CaSO4 (F-43m)
functional: PBE
computed minimum direct energy gap: 5.030 eV

Li2O (Fm-3m)
functional: r2SCAN
computed minimum direct energy gap: 6.163 eV

Li4NCl (R-3m), (11-20) surface, 7.2 Å film
functional: HSE06@PBE
computed minimum direct energy gap: 2.491 eV

orthorhombic SrSnS₃ (Pnma), (010) surface plane, film 5.8 angstroms in thickness
functional: r2SCAN
computed minimum direct energy gap: 2.039 eV

gallium(III) phosphide, (110) surface plane, film 11.5 angstroms in thickness
functional: HSE06@PBE
computed minimum direct energy gap: 2.474 eV
measured: bulk GaP (F-43m): smallest direct gap 2.78 eV (E0 end point of the alloy series)

K2PdCl6 (Fm-3m), (111) surface, 5.7 Å film
functional: PBE
computed minimum direct energy gap: 1.500 eV

orthorhombic Al₃P₂As (Imm2), (100) surface plane, film 7.8 angstroms in thickness
functional: HSE06
computed minimum direct energy gap: 2.362 eV

4H-carborundum, (10-10) surface plane, 5.4 Å film with H-terminated surfaces
functional: r2SCAN
computed minimum direct energy gap: 3.588 eV
measured: bulk SiC (3C, F-43m): smallest direct gap 5.8 eV (X5v-X1c critical point transition, assigned with band calculation, reflectivity)

orthorhombic SnSiO₄ (Cmmm), (010) surface plane, film 16.3 angstroms in thickness
functional: HSE06@PBE
computed minimum direct energy gap: 3.158 eV

Ba2ZnO3 (C2/c)
functional: PBEsol
computed minimum direct energy gap: 2.904 eV

rhombohedral InBP₂ (R3m), (11-20) surface plane, film 5.4 angstroms in thickness
functional: PBEsol
computed minimum direct energy gap: 0.472 eV

rhombohedral Sb₂SeTe₂ (R3m), free-standing 2D crystal, number of layers: 1
functional: LDA
computed minimum direct energy gap: 0.826 eV
measured: bulk Sb2SeTe2 (R-3m): band gap 0.34 eV (296 K, optical transmission)